* Sr2GdBiO6 [P21/c]: HSE06 calculated band gap 3.57 eV
* 9R-BaGeO3: HSE06 calculated band gap 3.69 eV
* Mg8V5O16 [#1]: HSE06 calculated band gap 1.37 eV
* Ho2C2Te [C2/m]: HSE06 (remark: 4f levels left out) calculated band gap 0.00 eV
* černýite (Cu2CdSnS4): HSE06 calculated band gap 1.07 eV [experiment: band gap 1.45 eV]
* tetragonal BaO2 [I4/mmm]: r2SCAN calculated band gap 2.69 eV
* NiAs-type AlP: HSE06 calculated band gap 0.00 eV [experiment: AlP (zincblende, F-43m): band gap 2.45 eV (298 K, indirect)]
* Y4BS3 [Cmmm]: PBEsol calculated band gap 0.00 eV
* titanite-type CaAlTaO5: HSE06 calculated band gap 5.59 eV
* Sr3(AsO4)2 [R-3m]: HSE06 calculated band gap 6.15 eV
* TlV3O8 [#11]: HSE06 calculated band gap 2.86 eV
* Tl2TiO3 [#62]: HSE06 calculated band gap 2.56 eV
* Sr4Zr3TiO12 [#123]: HSE06 calculated band gap 3.38 eV
* CaZrTi2O7 [#2]: DD-r2SCANH with spin-orbit coupling calculated band gap 5.18 eV
* 2H-GaS: HSE06+D3 calculated band gap 2.18 eV [experiment: band gap 2.53 eV]
* PrInTe2 [#166]: r2SCAN+rVV10 (remark: 4f levels left out) calculated band gap 0.00 eV
* Ta3Mn2 [#139]: r2SCAN calculated band gap 0.00 eV
* KAuSe2 [#127]: r2SCAN calculated band gap 1.04 eV
* SiTeS [#12]: HSE06 calculated band gap 2.15 eV
* CeHf7O16 [#2]: HSE06 calculated band gap 3.83 eV
* BaMg2S3 [Immm]: r2SCAN+rVV10 calculated band gap 2.32 eV
* NaYP4O12 [#15]: HSE06 calculated band gap 7.37 eV
* In4Se3S [#160]: r2SCAN+rVV10 calculated band gap 0.91 eV
* MgPt3O6 [#65]: HSE06 calculated band gap 1.35 eV